First-principles data

r²SCAN, harmonic run on K2CrO4 [Pnma] (remark: without LO-TO splitting) finished: highest zone-center phonon frequency = 976 cm⁻¹
HSEsol run on diamond-cubic Ge [Fd-3m] (remark: without LO-TO splitting) finished: highest zone-center phonon frequency = 307 cm⁻¹ [experiment: highest zone-centre phonon 301 cm⁻¹ (Raman spectroscopy)]
r²SCAN, harmonic run on AlB2-type MgB2 [P6/mmm] (remark: without LO-TO splitting) finished: highest zone-center phonon frequency = 709 cm⁻¹
optB86b-vdW run on rock-salt RbI [Fm-3m] (remark: without LO-TO splitting) finished: highest zone-center phonon frequency = 80 cm⁻¹ [experiment: RbI (Fm-3m): highest zone-centre phonon 76 cm⁻¹ (film, far-infrared transmission)]
DFT (LDA) run on CsCl-type CsI [Pm-3m] (remark: without LO-TO splitting) finished: highest zone-center phonon frequency = 68 cm⁻¹ [experiment: highest zone-centre phonon 63.7 cm⁻¹ (give or take 1.7)]
vdW-DF3-opt2 run on hexagonal Ti3AlC2 [P6_3/mmc] (remark: without LO-TO splitting) finished: highest zone-center phonon frequency = 665 cm⁻¹ [experiment: highest zone-centre phonon 663 cm⁻¹ (by Raman scattering)]
revPBE run on trigonal PtSe2 [P-3m1] (remark: it relaxed far from the starting structure; without LO-TO splitting) finished: highest zone-center phonon frequency = 220 cm⁻¹
MS2 run on tetragonal Ca12Al14O33 [I-4] (remark: without LO-TO splitting) finished: highest zone-center phonon frequency = 932 cm⁻¹
optB86b-vdW run on Be [P63/mmc] (remark: without LO-TO splitting) finished: highest zone-center phonon frequency = 694 cm⁻¹
rVV10 run on Ba2YCu3O7 [Pmmm] (remark: without LO-TO splitting) finished: highest zone-center phonon frequency = 553 cm⁻¹
vdW-DF2 run on perovskite KMgF3 [Pm-3m] (remark: without LO-TO splitting) finished: highest zone-center phonon frequency = 441 cm⁻¹ [experiment: highest zone-centre phonon 456.7 cm⁻¹ (single crystal, infrared reflectivity at room temperature)]
DFT (LDA) run on tetragonal EuPd2Si2 [I4/mmm] (remark: without LO-TO splitting) finished: highest zone-center phonon frequency = 385 cm⁻¹ [experiment: highest zone-centre phonon 339 cm⁻¹ (tetragonal ThCr2Si2-type, single crystal, 300 K, Raman scattering)]
DFT-HSE06 run on T′-Nd2CuO4 [I4/mmm] (remark: without LO-TO splitting) finished: highest zone-center phonon frequency = 521 cm⁻¹ [experiment: highest zone-centre phonon 510 cm⁻¹ (single crystal, 300 K, infrared reflectance)]
r²SCAN+D4 run on xenotime-type ScPO4 (remark: without LO-TO splitting) finished: highest zone-center phonon frequency = 1088 cm⁻¹
HSE06+D3 run on orthorhombic KNb3O8 [Cmcm] (remark: without LO-TO splitting) finished: highest zone-center phonon frequency = 1037 cm⁻¹
SCAN run on wolframite-type MgWO4 (remark: without LO-TO splitting) finished: highest zone-center phonon frequency = 934 cm⁻¹ [experiment: highest zone-centre phonon 916.8 cm⁻¹ (wolframite, single crystal, Raman scattering)]